First-principles data

Within DFT-PBEsol, MnFe<sub>3</sub>Pt<sub>2</sub>Pd<sub>2</sub> in No. 47 is found to have a cell length a of 3.651 Å, a lattice parameter b of 3.875 Å, a length of lattice vector c of 7.632 Å, a calculated density of 12.70 g/cc and a mean distance to the closest neighbouring atom of 2.609 Å.

In (indium metal) in No. 221 was studied in MS2, where its density of states within about 0.2 eV of the Fermi energy equals 0.514 states/eV per atom.

Within DFT (LDA), CrFeCuGa in No. 99 is found to have a net magnetization of 0.00 μB per atom.

Within MACE-MPA-0 (machine-learned potential), NiAs-type IrSn is found to have an atomic volume of 20.0 Å^3/atom. In the lab, IrSn (P63/mmc) shows a volume of 19.05 Å³/atom (diffraction).

CdI2-type iron dibromide was studied in DFT-HSE06 (remark: doubtful: the run may have ended in a false, metastable or unconverged electronic or spin state), where its maximum local spin moment equals 3.633 μ_B. Measurements on it find an ordered moment of 4.4 μB (CdI2 type, for Fe, extrapolated to 0 K).

CuAl<sub>3</sub> in No. 221 was studied in DFT-r2SCAN, where its density of states within about 0.2 eV of the Fermi energy equals 0.342 states/eV per atom and its average v<sub>F</sub> equals 12.61 10⁵ m/s.

Within DFT-r2SCAN, Sn2Si7C in P1 (-2.4% biaxial strain in the (001) plane) is found to have a strain-induced change in total energy of 13.56 meV per atom and a mean biaxial stress (tension positive) of -4.502 GPa.

Within GFN1-xTB (tight binding), CoNiSi<sub>4</sub> in No. 12 is found to have an atomic volume of 14.2 Å^3/atom.

ordered AlAs<sub>0.75</sub>Sb<sub>0.25</sub> in No. 25 was studied in DFT (LDA), where its compression modulus equals 69 GPa.

ZrTiSiGe in Pmmm was studied in DFT-PBE, where its atomic volume equals 17.2 Å^3/atom.

Within DFT-PBE, InAl<sub>2</sub>PAs<sub>2</sub> in No. 44 (remark: doubtful) is found to have a direction-averaged optical dielectric constant of 10.25 and a long-wavelength index of refraction (isotropic average) of 3.202.

Within PBE+D3, In<sub>2</sub>GaSb<sub>3</sub> in No. 20 is found to have an energy relative to the I-4m2 ordering of -6.599 meV per atom.

Within vdW-DF-cx, Ag<sub>3</sub>SBr (silver sulfobromide) in No. 146 (remark: without LO-TO splitting) is found to have a highest-frequency Γ mode without LO–TO splitting of 282 cm^-1.

Within PBE+U, SrCoB<sub>3</sub>O<sub>7</sub> in No. 67 is found to have a net magnetization of 0.00 μB per atom.

In<sub>2</sub>Al<sub>8</sub>P<sub>5</sub>Sb<sub>5</sub> in No. 8 (+3% [010] uniaxial strain) was studied in DFT-PBE, where its electron effective mass m* equals 0.19 m_0.

Within SCAN, RuNi<sub>2</sub>AgAl<sub>4</sub> in No. 166 is found to have a density of states within about 0.2 eV of the Fermi energy of 0.276 states/eV per atom.

Within PBE+D3(BJ), MoReSSe3 in P3m1 is found to have an atomic volume of 18.9 Å^3/atom.

ZrCu<sub>2</sub>Ag in No. 225 was studied in DFT-PBEsol, where its enthalpy of formation equals -0.11 eV atom⁻¹.

Within GLLB-SC, MgCd<sub>2</sub>ZnSe<sub>4</sub> in No. 82 (+2.4% biaxial strain parallel to (001)) is found to have a computed band gap of 2.07 eV.

Within DFT-PBEsol, TaNbCN in P3m1 is found to have a compression modulus of 321 GPa.

Within MACE-MPA-0 (machine-learned potential), SrCaTa<sub>2</sub>O<sub>6</sub> in No. 121 is found to have an enthalpy of formation of -2.99 eV atom⁻¹.

Ti<sub>5</sub>Co<sub>11</sub> in No. 99 was studied in MACE-MPA-0 (machine-learned potential), where its atomic volume equals 12.1 Å^3/atom.

Within DFT (LDA), Pt<sub>3</sub>NiSi<sub>4</sub> in No. 6 is found to have an enthalpy of formation of -0.68 eV atom⁻¹.

Within PET-OMat-S (machine-learned potential), ZrNbSi2 in Pmmm is found to have a G<sub>H</sub> of 54.09 GPa, a polycrystalline Young's modulus (Hill) of 143.3 GPa, a Poisson's ratio from the Hill-averaged bulk and shear moduli of 0.325, a polycrystalline longitudinal sound velocity of 5.976 km/s, an aggregate shear-wave velocity V<sub>S</sub> of 3.042 km/s and a Θ<sub>D</sub> (elastic) of 394.2 K.